First-principles data

With r2SCAN, we obtain for VFeBe4 [P-3m1] a mean atomic volume of 9 Å^3/atom. Calculations on Li2BeSiO4 [I-4] with r2SCAN yield a mean atomic volume of 9 Å^3/atom. Experiment gives Li2BeSiO4 (Pc) a volume of 8.88 Å³/atom (diffraction). Calculations on Np2C [R-3m] with r²SCAN+rVV10 yield a mean atomic volume of 15 Å^3/atom. Calculations on CoSnAs2O6 [I-42d] with r²SCAN+U yield a mean atomic volume of 15 Å^3/atom.